scandium zirconium nitride Sc2ZrN2 [R-3m, no. 166], (11-20) facet, film 8.0 angstroms in thickness | r2SCAN+SOC (remark: doubtful: it includes the strain energy of another functional's geometry) | surface formation energy 2.2 J/m²
ordered CaBiO2I0.25Br0.75 [Cm, no. 8] | DFT-r2SCAN | heat of formation -2.1 eV per atom
ordered LaIn0.2Al0.8 [P4/mmm, no. 123], neutral vacant lanthanum site (Va_La) (site 3 of 3), 40 atoms per supercell | DFT-PBEsol | density of states within about 0.4 eV of the Fermi energy 0.692 states/eV per atom
ordered Hf0.5Ti0.5Ge2 [Amm2, no. 38], (010) facet, film 5.6 angstroms in thickness | DFT-PBEsol | density of states within about 0.2 eV of the Fermi energy 0.728 states/eV per atom
Fe-Co-Ni compound Fe5CoNi4 [P4/mmm, no. 123], (110) facet, film 7.0 angstroms in thickness | HSE12s (remark: doubtful: it includes the strain energy of another functional's geometry) | surface formation energy 1.2 J/m²
NbCuIn2 [P4/mmm], neutral Cu-on-In antisite, 32-atom cell, from the pure elements | DFT-r2SCAN (remark: doubtful) | formation energy 0.3 eV
zircon-type HfSiO4 | DFT-PBEsol | average volume per atom 11 Å³ per atom; vs experimental value: volume 10.73 Å³/atom (diffraction)
Pt-Au compound PtAu8 [I4/mmm, no. 139], (001) facet, film 4.1 angstroms in thickness | EAM (force field) | surface formation energy 1.1 J/m²
CmO2 [Fm-3m, no. 225] | DFT-PBEsol | average volume per atom 13 Å³ per atom
barium titanium aluminum oxide Ba3TiAl2O9 [P-3m1, no. 164] | MS2 (remark: doubtful: it includes the strain energy of another functional's geometry) | heat of formation -2.9 eV per atom
La-Rh-Co compound La8Rh5Co [I-4, no. 82], manganese on the rhodium site (Mn_Rh) (site 1 of 2), substituted fraction x = 1/10 | DFT-HSE06 (remark: doubtful: the cells may be in different spin or electronic states, so their differences needn't come from the stated change) | density of states within about 0.4 eV of the Fermi energy 0.585 states/eV per atom
InGa6PN3Sb3 [Cm] | PET-OMat-S (machine-learned potential) | heat of formation 0.0 eV per atom
Ti-Ta-W compound Ti4Ta4W3 [C2/m, no. 12] | DFT (LDA) | density of states within about 0.4 eV of the Fermi energy 1.151 states/eV per atom
Zn2Cd5Se3Te4 [P1, no. 1], neutral fluorine interstitial (F_i), 28-atom host supercell, chemical potentials taken from the elemental phases | DFT-PBEsol | formation energy -1.8 eV
Li-Tl compound Li2Tl [Cmcm, no. 63], lead on the thallium site (Pb_Tl), substituted fraction x = 1/12 | WC | density of states within about 0.4 eV of the Fermi energy 0.281 states/eV per atom
Ta-Nb compound Ta10Nb3 [P-1, no. 2], (010) facet, film 5.4 angstroms in thickness | DFT-PBEsol | surface formation energy 3.0 J/m²